First-principles data

A neutral vacant selenium site in a sheet of ZrSnS2Se2 (36 atoms per supercell) was studied in GGA-PBE, where its work function equals 5.57 eV.
Experimentally, LiCuO (I4/mmm) has a volume of 11.50 Å³/atom (diffraction). LiCuO [I4/mmm, tetragonal] was studied in MACE-MPA-0 (machine-learned potential), where its volume equals 11.9 Å³ per atom.
Mg9ZnCd2O12 [C2/m, monoclinic] was studied in MACE-MPA-0 (machine-learned potential), where its energy of formation equals -2.40 eV per atom.
Within optB88-vdW, SrRuO3 [Cmcm, orthorhombic] is found to have a density of states within about 0.4 eV of the Fermi level of 0.685 states/eV per atom.
YAl3N4(11-20) surface [P3m1, trigonal] (slab thickness = 6.5 Å) was studied in GGA-PBEsol (remark: doubtful: it includes the strain energy of another functional's geometry), where its surface energy equals 1.45 J/m².
Within GGA-PBE, Y2ScInN4 [I-4m2, tetragonal] is found to have a volume of 13.6 Å³ per atom.
Within r²SCAN+rVV10, a tin dopant on a bismuth site (site 1 of 2) in ScBi2AlO6 [R3, rhombohedral] (on 1 of 6 sublattice sites) (remark: doubtful) is found to have a net spin moment of the cell of 1 μB.
TaWMo(100) surface [Fmm2, orthorhombic] (slab thickness = 4.8 Å) was studied in revPBE, where its work function equals 3.32 eV.